First-principles data

SrAu4ZnIn (I-4m2), (100) surface, 7.1 Å film / HSE06 (remark: doubtful: it includes the strain energy of another functional's geometry) / surface energy γ 0.76 J/m2
NiZr (I4/mmm) / PBEsol / formation energy per atom -0.36 eV per atom; vs measured: NiZr (Cmcm): formation enthalpy -97.1 kJ/mol (powder, calorimetry)